DFT results

## Rb<sub>3</sub>TmU<sub>3</sub>O<sub>12</sub> (space group R-3m), temperature: 300
Boltzmann equation in r2SCAN results
average lattice thermal conductivity at 300 K (r2SCAN): 3.89 W m⁻¹ K⁻¹
minimum principal component of κ<sub>ph</sub>(300 K) from the BTE at the r²SCAN level: 3.70 W m⁻¹ K⁻¹
r2SCAN Boltzmann-transport lattice thermal conductivity anisotropy (highest/lowest direction) at 300 K: 1.15
mode-averaged phonon linewidth normalized by frequency at 300 K with the r2SCAN meta-GGA: 2.3 %
fraction of the phonon thermal conductivity carried by interband tunneling at 300 K (r2SCAN BTE): 14 %

## chalcopyrite copper gallium sulfide, temperature: 300
Boltzmann equation in r2SCAN results
average lattice thermal conductivity at 300 K (r2SCAN): 11.1 W m⁻¹ K⁻¹
minimum principal component of κ<sub>ph</sub>(300 K) from the BTE at the r²SCAN level: 10.60 W m⁻¹ K⁻¹
r2SCAN Boltzmann-transport lattice thermal conductivity anisotropy (highest/lowest direction) at 300 K: 1.13
average frequency-normalised phonon linewidth at 300 K (Boltzmann transport, r2SCAN): 2.8 %
fraction of the phonon thermal conductivity carried by interband tunneling at 300 K (r2SCAN BTE): 2 %
experimental value: thermal conductivity = 9.3 W/(m K) (295 K)

## alumotantite (aluminum tantalate), temperature: 300
Boltzmann equation in r2SCAN results
average lattice thermal conductivity at 300 K (r2SCAN): 11.1 W m⁻¹ K⁻¹
minimum principal component of κ<sub>ph</sub>(300 K) from the BTE at the r²SCAN level: 7.00 W m⁻¹ K⁻¹
r2SCAN Boltzmann-transport lattice thermal conductivity anisotropy (highest/lowest direction) at 300 K: 1.96
average frequency-normalised phonon linewidth at 300 K (Boltzmann transport, r2SCAN): 1.2 %
fraction of the phonon thermal conductivity carried by interband tunneling at 300 K (r2SCAN BTE): 6 %
experimental value: AlTaO4 (C2/m): thermal conductivity = 3.9 W/(m K) (polycrystal, 94.5% dense, 298 K, laser flash with DSC heat capacity)

## Zn<sub>2</sub>SnGeN<sub>4</sub> (space group Pc), temperature: 300
Boltzmann equation in r2SCAN results
average lattice thermal conductivity at 300 K (r2SCAN): 42.9 W m⁻¹ K⁻¹
minimum principal component of κ<sub>ph</sub>(300 K) from the BTE at the r²SCAN level: 39.92 W m⁻¹ K⁻¹
r2SCAN Boltzmann-transport lattice thermal conductivity anisotropy (highest/lowest direction) at 300 K: 1.18
average frequency-normalised phonon linewidth at 300 K (Boltzmann transport, r2SCAN): 0.7 %
fraction of the phonon thermal conductivity carried by interband tunneling at 300 K (r2SCAN BTE): 0.0 %

## Be<sub>3</sub>WN<sub>4</sub> (space group Pmn2<sub>1</sub>), temperature: 300
Boltzmann equation in r2SCAN results
average lattice thermal conductivity at 300 K (r2SCAN): 29.8 W m⁻¹ K⁻¹
minimum principal component of κ<sub>ph</sub>(300 K) from the BTE at the r²SCAN level: 25.68 W m⁻¹ K⁻¹
r2SCAN Boltzmann-transport lattice thermal conductivity anisotropy (highest/lowest direction) at 300 K: 1.25
average frequency-normalised phonon linewidth at 300 K (Boltzmann transport, r2SCAN): 0.6 %
fraction of the phonon thermal conductivity carried by interband tunneling at 300 K (r2SCAN BTE): 1 %

## LiGaF<sub>3</sub> (space group P-31m), temperature: 300
Boltzmann equation in r2SCAN results
average lattice thermal conductivity at 300 K (r2SCAN): 4.01 W m⁻¹ K⁻¹

## NaAlSi<sub>2</sub>S<sub>6</sub> (space group Cc), temperature: 300
Boltzmann equation in r2SCAN results
average lattice thermal conductivity at 300 K (r2SCAN): 1.17 W m⁻¹ K⁻¹
minimum principal component of κ<sub>ph</sub>(300 K) from the BTE at the r²SCAN level: 0.77 W m⁻¹ K⁻¹
r2SCAN Boltzmann-transport lattice thermal conductivity anisotropy (highest/lowest direction) at 300 K: 1.82
average frequency-normalised phonon linewidth at 300 K (Boltzmann transport, r2SCAN): 4.1 %
fraction of the phonon thermal conductivity carried by interband tunneling at 300 K (r2SCAN BTE): 25 %

## Na3MoO3F3 (space group R3)
Boltzmann equation in r2SCAN results
average lattice thermal conductivity at 300 K (r2SCAN): 2.09 W m⁻¹ K⁻¹

## K4Al3Si3O12Cl (space group P-43n), temperature: 300
Boltzmann equation in r2SCAN results
average lattice thermal conductivity at 300 K (r2SCAN): 2.33 W m⁻¹ K⁻¹
minimum principal component of κ<sub>ph</sub>(300 K) from the BTE at the r²SCAN level: 2.33 W m⁻¹ K⁻¹
r2SCAN Boltzmann-transport lattice thermal conductivity anisotropy (highest/lowest direction) at 300 K: 1.00
average frequency-normalised phonon linewidth at 300 K (Boltzmann transport, r2SCAN): 2.8 %
fraction of the phonon thermal conductivity carried by interband tunneling at 300 K (r2SCAN BTE): 24 %

## spinel MgRh2O4 (space group Fd-3m), temperature: 300
Boltzmann equation in r2SCAN results
average lattice thermal conductivity at 300 K (r2SCAN): 55.8 W m⁻¹ K⁻¹
minimum principal component of κ<sub>ph</sub>(300 K) from the BTE at the r²SCAN level: 55.83 W m⁻¹ K⁻¹
r2SCAN Boltzmann-transport lattice thermal conductivity anisotropy (highest/lowest direction) at 300 K: 1.00
average frequency-normalised phonon linewidth at 300 K (Boltzmann transport, r2SCAN): 0.5 %
fraction of the phonon thermal conductivity carried by interband tunneling at 300 K (r2SCAN BTE): 1 %